Calculated properties

[PBEsol] tetragonal ZnAuMn2 in P4/mmm: a-axis lattice constant = 3.162 Å, lattice parameter c = 5.692 Å, mass density = 10.86 g/cm3, mean distance to the closest neighbouring atom = 2.630 Å
[MACE-MPA-0 (machine-learned potential)] CdSnO3 in R32, -3% biaxial strain in the (0001) plane: atomic volume = 13 Å³ per atom
[r2SCAN] orthorhombic ordered SrHf0.5Ti0.5O3 in Amm2, initial space group Cm: total energy with respect to the Amm2 structure = 0.00 meV atom⁻¹
[PBE] trigonal AlScCu2O4 in P-3m1: E_f = -2.2 eV/atom
[rSCAN] orthorhombic FeMgF4 in Cmmm, -2.25% uniaxial deformation along [001]: magnetization M = 0.7 μ_B/atom
[PBE] tetragonal NaSbTe2 in P4/mmm (remark: doubtful): density of states within about 0.2 eV of the Fermi energy = 0.293 states/eV per atom
[PBEsol+U] CrCoS2Cl2, atomically thin sheet (remark: doubtful): density of states within about 0.2 eV of the Fermi energy = 0.257 states/eV per atom, spin polarization ratio near the Fermi energy = 99.66 %
[PBE] orthorhombic InS in Pnnm, started as P21/c: calculated direct gap Eg,dir = 1.566 eV [measured: smallest direct gap 2.58 eV (orthorhombic, single crystal, 10 K, optical absorption)]
[MACE-MPA-0 (machine-learned potential)] trigonal ordered CdS0.25Se0.25Te0.5 in P3m1: elastic modulus C44 = 10.66 GPa, ν (Hill average) = 0.348, longitudinal sound velocity vl (polycrystalline) = 3.219 km s⁻¹, speed of sound (shear waves, polycrystal) = 1.555 km s⁻¹, elastic-constant Debye temperature TD = 163.1 K
[r2SCAN] orthorhombic CdMgH3F in Amm2, fixed MgHgH3F cell: calculated band-gap energy = 2.3 eV
[r2SCAN] tetragonal SnTi2Pb3O9 in P4mm, (001) biaxial strain, ε = -1.5%: calculated direct gap Eg,dir = 2.905 eV
[AM05] Pb2CdSSe2 in Immm: atomic volume = 26 Å³ per atom
[PBE+U] cubic NiNaCsF6 in F-43m: CBM effective mass = 3.36 mₑ
[r2SCAN+rVV10] WVSe4, atomically thin sheet: density of states within about 0.2 eV of the Fermi energy = 0.300 states/eV per atom, spin polarization ratio near the Fermi energy = -34.46 %, largest local spin magnetic moment μ_spin = 0.879 μ_B
[PBEsol] WAlB3 in Cm: mass density = 7.937 g/cm3, mean distance to the closest neighbouring atom = 1.993 Å, a-axis lattice constant = 7.743 Å, lattice parameter b = 3.071 Å, lattice parameter c = 4.962 Å, β (conventional cell) = 120.4 °
[PET-MAD-S 1.6 (machine-learned potential)] rhombohedral Sn2Si3CGe4 in R3m (remark: without LO-TO splitting): ω_max(Γ) = 619 cm-1